SnPt2S6 (space group P-3m1, no. 164) / PBE+D3(BJ) / calculated smallest valence-to-conduction band gap at the same k-point: 1.097 eV
W2MoSi6 (space group C2/m, no. 12), under uniaxial strain of -1.5% in the [100] direction / PBEsol / d_max from Si to its first coordination shell: 2.630 Å / average transverse strain: 0.272 %
MnCoPdNi (space group Pmm2, no. 25), biaxially strained by +1.5% in the (100) plane / PBEsol / net magnetic moment μ: 1.56 μB per atom
WZr2TaSi4 (space group Pmmm, no. 47) / PBEsol / formation energy from the elements: -0.33 eV per atom
perite (PbBiO2Cl), biaxially strained by -1% in the (100) plane / TPSS / calculated smallest valence-to-conduction band gap at the same k-point: 2.037 eV [experimental value: PbBiO2Cl (Cmcm): optical gap = 2.45 eV (at an unstated temperature, by diffuse reflectance, on a powder)]
W2MoCrC4 (space group Pmm2, no. 25), -1.5% (001) biaxial strain, out-of-plane dimension fixed / PBEsol / mean NN distance: 2.105 Å / shortest Cr nearest-neighbour distance: 2.080 Å / d_max from Cr to its first coordination shell: 2.098 Å
MnVO3 (space group R-3, no. 148) / PET-OMat-S (machine-learned potential) / volume: 11.1 A^3/atom
InGa5P5As (space group P3m1), +2% uniaxial strain along [0001] / PBE / average transverse strain: -0.344 %
ZnGa2As2 (space group Cmmm, no. 65) / PBE+D3 (remark: doubtful: the k-mesh, or the interpolation on it, may be too coarse) / density of electronic states g(E) within roughly 0.2 eV on either side of the Fermi level: 0.386 states/eV per atom
HfO2 (space group C2/m) / SevenNet-l3i5 (machine-learned potential) / formation energy from the elements: -3.51 eV per atom [experimental value: HfO2 (monoclinic, P21/c): formation enthalpy = -1144.7 kJ/mol (298 K)]
Mg5Zn2O7 (space group I4/mmm), -2.4% uniaxial strain along [001] / PBE / directional harmonic mean hole mass ⟨1/mh*⟩⁻¹: 0.901 m_e / E_strain: 3.932 meV/atom / uniaxial normal stress (compression negative): -5.417 GPa
hexagonal gadolinium(III) oxide, +2% (0001) biaxial strain, out-of-plane dimension fixed / PBEsol / directional harmonic mean hole mass ⟨1/mh*⟩⁻¹: 0.991 m_e / max. atomic spin moment ms: 6.781 μ_B / E_strain: 12.08 meV/atom / average in-plane stress (σxx + σyy)/2 (tensile > 0): 7.060 GPa
indium monoantimonide, biaxially strained by +3% in the (001) plane / revTPSS / volume: 35.9 A^3/atom [experimental value: unstrained InSb (F-43m): volume = 33.98 Å³/atom (diffraction)]
B20 CoSi (space group P213), +1% biaxial strain in the (001) plane / PBEsol / E_strain: 2.703 meV/atom / average in-plane stress (σxx + σyy)/2 (tensile > 0): 4.210 GPa
InAl3 (space group P-6m2), on the lattice of CdAl3 / PET-MAD-S 1.6 (machine-learned potential) / lowest Γ-point phonon frequency excluding acoustic modes (imaginary reported as negative): 28.42 cm-1
Cd3In (space group Immm), +0.8% uniaxial strain along [100] / PBE+D3(BJ) / volume: 23.4 A^3/atom